Simulation summary

- rhombohedral Te [R-3, #148], at 0.5 GPa: WC volume per atom 33 Å³/atom; vs lab value: Te (P3121) at ambient pressure: volume = 34.00 Å³/atom (diffraction)
- Hg4SSe3 [Cm]: DFT-PBEsol volume per atom 28 Å³/atom
- monoclinic Zn2CdMgS3Se [Cm, #8]: PET-OMAD-S (machine-learned potential) volume per atom 22 Å³/atom
- tetragonal CaTl2GeS4 [I-42m, #121]: PET-MAD-S 1.6 (machine-learned potential) volume per atom 26 Å³/atom